Compound & Symmetry & System & Method & Remark & Result & experiment \\
\hline
Cu$_3$Pt$_2$ & R-3m & +2.4% biaxial strain in the (0001) plane, other dimensions held & DFT (PBEsol) & - & D(E) averaged from about 0.2 eV below to about 0.2 eV above E$_F$ 0.404 states/eV per atom; total energy per atom referenced to zero strain 22.31 meV per atom; direction-averaged in-plane stress σ$_{ip}$ (positive for tension) 10.56 GPa & - \\
molybdenum mononitride & P6$_3$/mmc & -1.2% biaxial strain in the (10-10) plane & rMS-RPBEl & - & atomic volume 9.9 Å^3/atom & unstrained MoN (P63mc): volume 10.01 Å³/atom (diffraction) \\
Al$_2$GaPSb$_2$ & P3m1 & +2.4% biaxial strain in the (0001) plane & r2SCAN meta-GGA & - & a 4.311 Å; cell parameter along the c axis 10.20 Å; ρ 4.029 g/cc; average nearest-neighbour interatomic distance 2.543 Å; minimum distance from Al to its nearest neighbors 2.361 Å; longest Al bond length in the first coordination shell 2.668 Å & - \\
Pb$_7$S$_2$Se$_2$Te$_3$ & R-3m & - & r2SCAN meta-GGA & - & calculated band gap 0.80 eV & - \\
WNb$_5$ & Cmmm & - & r²SCAN-L & - & atomic volume 17.7 Å^3/atom & - \\
GaCo$_2$Zn & Fm-3m & - & N12 & without LO-TO splitting & highest optical phonon frequency at Γ 258 cm-1 & - \\
TiZrTe$_6$ & Pm & - & r²SCAN+D3(BJ) & - & average nearest-neighbor distance around Zr (CN = 8) 3.005 Å; average nearest-neighbor distance around Ti (CN = 8) 2.921 Å & - \\
Al$_2$La$_2$O$_2$Se$_3$S & Pmc2$_1$ & - & r2SCAN meta-GGA & - & electron effective mass 0.79 mₑ & - \\
Zn$_5$MgS$_3$Se$_3$ & P3m1 & -1.2% biaxial strain in the (0001) plane & DD-RSH-CAM & - & calculated direct gap E$_g$,dir 3.417 eV & - \\
Al$_2$In$_3$N$_4$Sb & R3m & - & vdW-DF2 & - & atomic volume 18.3 Å^3/atom & - \\
Hg$_3$MgS$_4$ & I-42m & - & r2SCAN meta-GGA & - & lowest q = 0 optical phonon frequency ν$_{opt}$ (minus sign if imaginary) 25.55 cm-1 & - \\
Zn$_3$MgO$_4$ & P-43m & at 8 GPa & PET-MAD-S 1.6+D3(BJ) (machine-learned potential) & - & lattice thermal conductivity at 300 K, averaged over x, y and z 33.40 W/m-K; direction-averaged lattice contribution to the thermal conductivity at 300 K with every element isotopically pure 37.11 W/m-K & - \\